First-principles data

niobium copper silicide (NbCuSi2) (space group #129) by phonons alone in PBEsol, at 300 K => electron MFP at 300 K 19.5 nm
hafnium zirconium carbide (Hf2ZrC3) (space group #164) by phonons alone in PBEsol, at 300 K => electron MFP at 300 K 22.7 nm
ZrSi2-type hafnium digermanide by the Boltzmann equation for a metal (on r2SCAN's electron-phonon coupling, with PBEsol's spin-orbit correction) => electron MFP at 300 K 9.1 nm, phonon contribution to the electrical resistivity at 300 K 29.25 μΩ-cm, electrical resistivity of a square nanowire 8 nm wide at 300 K (r2SCAN, with any SOC correction) 43.0 μΩ-cm, electron Drude lifetime τD at T = 300 K from r2SCAN, with spin–orbit correction if any 13.0 fs, ratio of worst-direction to best-direction resistivity in r2SCAN, after any SOC correction 3.19, r2SCAN electron-phonon resistivity at 300 K in the lowest-resistivity direction, including any SOC correction 22.24 μΩ-cm [measured: resistivity 170 μΩ cm (polycrystal, 293 K, four-probe)]
Ti3GeC2 (space group #194) by phonons alone in PBEsol, at 300 K => electron MFP at 300 K 11.1 nm
CoCuAl3 (space group P3m1) by phonons alone in PBEsol, at 300 K => electron MFP at 300 K 25.3 nm
barium iridium boride (BaIr2B2) (space group #139) by the Boltzmann equation for a metal (on r2SCAN's electron-phonon coupling, with PBEsol's spin-orbit correction) => electron MFP at 300 K 11.2 nm, phonon contribution to the electrical resistivity at 300 K 28.66 μΩ-cm, electrical resistivity of a square nanowire 8 nm wide at 300 K (r2SCAN, with any SOC correction) 44.5 μΩ-cm, electron Drude lifetime τD at T = 300 K from r2SCAN, with spin–orbit correction if any 17.8 fs, ratio of worst-direction to best-direction resistivity in r2SCAN, after any SOC correction 1.79, r2SCAN electron-phonon resistivity at 300 K in the lowest-resistivity direction, including any SOC correction 24.45 μΩ-cm
zirconium digermanide (space group #63) by phonons alone in PBEsol, at 300 K => electron MFP at 300 K 10.4 nm
scandium hafnium nitride (ScHf3N4) (space group #221) by the Boltzmann equation for a metal (on r2SCAN's electron-phonon coupling, with PBEsol's spin-orbit correction) => electron MFP at 300 K 6.6 nm, phonon contribution to the electrical resistivity at 300 K 12.73 μΩ-cm, electrical resistivity of a square nanowire 8 nm wide at 300 K (r2SCAN, with any SOC correction) 20.0 μΩ-cm, electron Drude lifetime τD at T = 300 K from r2SCAN, with spin–orbit correction if any 6.0 fs, ratio of worst-direction to best-direction resistivity in r2SCAN, after any SOC correction 1.00, r2SCAN electron-phonon resistivity at 300 K in the lowest-resistivity direction, including any SOC correction 12.73 μΩ-cm
dihafnium silicide (space group #140) by the Boltzmann equation for a metal (on r2SCAN's electron-phonon coupling, with PBEsol's spin-orbit correction) => electron MFP at 300 K 10.1 nm, phonon contribution to the electrical resistivity at 300 K 24.37 μΩ-cm, electrical resistivity of a square nanowire 8 nm wide at 300 K (r2SCAN, with any SOC correction) 23.0 μΩ-cm, electron Drude lifetime τD at T = 300 K from r2SCAN, with spin–orbit correction if any 16.7 fs, ratio of worst-direction to best-direction resistivity in r2SCAN, after any SOC correction 2.38, r2SCAN electron-phonon resistivity at 300 K in the lowest-resistivity direction, including any SOC correction 14.95 μΩ-cm
BaAgO2 (space group P4/mmm) by phonons alone in PBEsol, at 300 K => electron MFP at 300 K 13.2 nm
LiBa2Cu intermetallic (space group #194) by phonons alone in PBEsol, at 300 K => electron MFP at 300 K 8.1 nm
Ru4Rh5 (space group I4/mmm) by phonons alone in r2SCAN, at 300 K => electron MFP at 300 K 6.5 nm, phonon contribution to the electrical resistivity at 300 K 13.27 μΩ-cm